Calculated properties

HSE03 run on SnGeC4 in P3m1 finished: calculated smallest direct gap = 0.540 eV
HSE06@PBE run on Mo₄Se₇Te in Cm, No. 8, ε_[001] = +2%, uniaxial finished: calculated smallest direct gap = 1.522 eV
DFT-PBEsol run on Mg₃HgSTe₃ in P3m1, No. 156 finished: calculated smallest direct gap = 0.594 eV
GW (G0W0 from PBE) run on β-MgCl2 in P-3m1, +1.5% biaxial strain in the (0001) plane, other dimensions held finished: calculated smallest direct gap = 7.946 eV [lab value: unstrained MgCl2 (R-3m): band gap 9.2 eV]
DFT-PBE run on BaSrTi₂O₆ in Pmm2, No. 25 finished: calculated smallest direct gap = 2.210 eV [lab value: BaSrTi2O6 (alloy, Pm-3m): smallest direct gap 3.96 eV (film, optical transmittance)]
DFT (r2SCAN) run on K3Cl2I in P-6m2, at 2 GPa finished: calculated smallest direct gap = 4.127 eV
revPBE run on Bi₃AsS₃ in R3m, No. 160 finished: calculated smallest direct gap = 1.454 eV
r²SCAN0 run on ScCdInO₄ in R3m, No. 160 finished: calculated smallest direct gap = 3.706 eV
HSE06@PBE run on CdZnSSe in R3m, No. 160 finished: calculated smallest direct gap = 1.941 eV [lab value: Cd0.5Zn0.5S0.5Se0.5 (wurtzite, P63mc): band gap 2.45 eV (film, 300 K, optical transmission)]
GW (G0W0 from PBE) run on GeSnO4 in Cmmm finished: calculated smallest direct gap = 2.504 eV
PBE+D3(BJ) run on ScNbS₄ in I4̄, No. 82 finished: calculated smallest direct gap = 1.983 eV
hybrid DFT (HSE06) run on CuPt-ordered InGaAs₂ in R3m, No. 160, +1% (0001) biaxial strain, out-of-plane dimension fixed finished: calculated smallest direct gap = 0.155 eV [lab value: unstrained Ga0.5In0.5As (alloy, F-43m): band gap 0.75 eV]
HSE06@PBE run on InGa₃Se₃S in P3m1, No. 156, pressurized to 1.5 GPa finished: calculated smallest direct gap = 1.378 eV
HSE06@PBE run on Tl₂MgZnH₆ in Fm3̄m, No. 225 finished: calculated smallest direct gap = 1.772 eV
hybrid DFT (HSE06) run on 4H-SnSe₂ finished: calculated smallest direct gap = 1.129 eV [lab value: SnSe2 (CdI2 type (C6), P-3m1): smallest direct gap 1.62 eV (direct transition, optical absorption)]
DFT-PBEsol run on Mg₄ZrSnO₈ in P2/m, No. 10, under biaxial strain of +4.5% in the (001) plane finished: calculated smallest direct gap = 2.940 eV
GW (G0W0 from PBE) run on TiSiC₂ in P3m1, No. 156, ε_[0001] = -3%, uniaxial finished: calculated smallest direct gap = 1.813 eV
DFT-PBEsol run on Mg₅Se₂Te₃ in C2/m, No. 12, +1.12% shear deformation between [100] and [010] finished: calculated smallest direct gap = 0.899 eV
PBE0@PBE run on rock salt CsCl in Fm3̄m, No. 225 finished: calculated smallest direct gap = 7.109 eV [lab value: CsCl (Pm-3m): band gap 8.1 eV]
B3PW91 run on Tl₃SbS₃ in R3m, No. 160 finished: calculated smallest direct gap = 2.589 eV
HSE06@PBE run on alpha-HGaO₂, ε_[010] = +0.75%, uniaxial finished: calculated smallest direct gap = 5.319 eV [lab value: HGaO2 (α, Pnma): optical gap 5.27 eV (direct allowed transition, sol-gel dip-coated film on quartz, UV-VIS absorption)]
GLLB-SC run on InAlN₂ in P3m1, No. 156, using the GaAlN₂ cell parameters finished: calculated smallest direct gap = 2.777 eV [lab value: Al0.5In0.5N (alloy, wurtzite, P63mc): optical gap 2.56 eV (film, sputtered on sapphire, degenerate n-type 10^20-10^21 cm-3, Burstein-Moss shifted)]
HSE06@PBE run on BaPbZr₂O₆ in Pmm2, No. 25 finished: calculated smallest direct gap = 4.909 eV
DFT (LDA) run on LaOI in P4/nmm, No. 129 finished: calculated smallest direct gap = 3.061 eV [lab value: band gap 4.82 eV (powder, diffuse reflectance)]
DFT (r2SCAN) run on cubic CsPbF₃ in Pm3̄m, No. 221, under biaxial strain of -2% in the (001) plane finished: calculated smallest direct gap = 2.837 eV
DFT-PBE run on Ruddlesden-Popper Sr₂HfO₄ finished: calculated smallest direct gap = 3.846 eV
hybrid DFT (HSE06) run on TiSi3C4 in P3m1 finished: calculated smallest direct gap = 1.811 eV
DFT-PBE run on hexagonal WSi₂ in P6₂22, No. 180, under biaxial strain of -3.6% in the (0001) plane finished: calculated smallest direct gap = 0.662 eV
DFT (r2SCAN) run on BiSbAs₂O₈ in Pm, No. 6 finished: calculated smallest direct gap = 3.587 eV
DFT-PBE run on Ba₂ZrSnO₆ in Fm3̄m, No. 225, using the Ba₂TiSnO₆ cell parameters finished: calculated smallest direct gap = 4.597 eV [lab value: unstrained BaZr0.5Sn0.5O3 (alloy, Pm-3m): band gap 4.2 eV (UV-vis diffuse reflectance at room temperature)]
HSE06@PBE run on Hf₂ZrSe₆, 2D form finished: calculated smallest direct gap = 1.444 eV
DFT (LDA) run on WZ InP, ε_[0001] = +1.2%, uniaxial finished: calculated smallest direct gap = 0.475 eV [lab value: InP (P63mc): band gap 1.42 eV (nanostructure, 300 K, photoluminescence)]